{"formula": "orthorhombic SrIn₂O₄", "sg": "Pnma", "xc": "HSE06", "computed band gap [eV]": 3.51, "observed": "band gap = 3.67 eV (orthorhombic, powder, diffuse reflectance)"}